Computed values

GGA-PBEsol gives Zr2MgN in No. 12 an electronic DOS in a window of about ±0.2 eV centered on the Fermi energy of 0.713 states/eV per atom and a Fermi velocity averaged over the Fermi surface of 2.959 10⁵ m/s.
When C14H8S6 (P21/c) at ambient pressure is measured, the volume is 13.42 Å³/atom (298 K, diffraction). r2SCAN+D4 gives C14H8S6 in No. 14 (external pressure of 2 GPa) a cell volume per atom of 11.5 A^3/atom.
LDA gives TlSrO6I in No. 149 an electron band mass of 0.42 m0.
GGA-PBEsol gives AuNb6Zr in No. 38 an electronic DOS in a window of about ±0.2 eV centered on the Fermi energy of 0.883 states/eV per atom.
GGA-PBEsol predicts that CuAu-ordered In0.5Ga0.5P (under biaxial strain of +2.4% in the (001) plane) has a lowest zone-center optical phonon frequency (negative if imaginary) of 81.11 cm^-1.
r²SCAN predicts that ErKS2 in No. 194 has a net spin moment of 0.75 μB per atom.
HSE predicts that stillwellite-type PbBPO5 (under biaxial strain of +1.2% in the (10-10) plane) has a photon energy at which the absorption coefficient reaches 10 μm⁻¹ of 6.367 eV, a reflectance at 589 nm of 8.316 %, a refractive index at 589 nm of 1.810, an imaginary part of the refractive index at 589 nm of 0.000, a refractive index at 193 nm of 2.366 and an imaginary part of the refractive index at 193 nm of 0.168.
MACE-MPA-0 (machine-learned potential) gives Ni9Pd2Co in No. 139 (I4/mmm ordering, 56% unlike pairs) a heat of formation of 0.03 eV/atom.